Crystal & Symmetry & System & measured & Method & Theoretical band gap [eV] \\
\hline
monoclinic BaYLiTe$_{3}$ (barium yttrium lithium telluride) & P2$_{1}$/m & fixed BaYLiSe$_{3}$ cell & - & LAK & 0.75 \\
monoclinic Ag$_{2}$InSbSe$_{4}$ & C2 & - & - & B1WC & 1.43 \\
8H-ZnS & P6$_{3}$mc & under biaxial strain of -1.2% in the (11-20) plane & unstrained ZnS (8H, P63mc): band gap = 3.83 eV & DFT-HSE06 & 3.36 \\
cubic Mg-Li compound MgLi$_{3}$ & Pm-3m & - & - & DFT-HSE06 & 0.00 \\
orthorhombic V$_{3}$FeN (vanadium iron nitride) & Cmcm & - & - & DFT-HSE06 & 0.00 \\
monoclinic Cr-Pd-Ag compound CrPd$_{2}$Ag$_{6}$ & C2/m & - & - & PBEsol+DMFT & 0.00 \\
tetragonal Ca$_{2}$MgPt$_{4}$Ge$_{3}$ (calcium magnesium platinum germanide) & P-4m2 & - & - & MS-B86bl & 0.00 \\
orthorhombic InAl$_{3}$SbAs$_{3}$ & Pmm2 & - & - & evGW0@r²SCAN & 1.70 \\
Ta3ReS6Se2 & Imm2 & +1.5% biaxial strain in the (010) plane & - & r²SCAN+D3(BJ) & 0.00 \\
AuIn2AsS2 & I-4m2 & - & - & B3LYP & 0.26 \\
NiAg2Cu2Ir2 & P1 & Cm order with 82% unlike pairs & - & HSE12s & 0.00 \\
orthorhombic WMoS$_{4}$ (tungsten molybdenum sulfide) & Pmma & - & WMoS4 (alloy, P63/mmc): band gap = 1.4 eV (photoluminescence at ambient conditions) & BEEF-vdW & 1.01 \\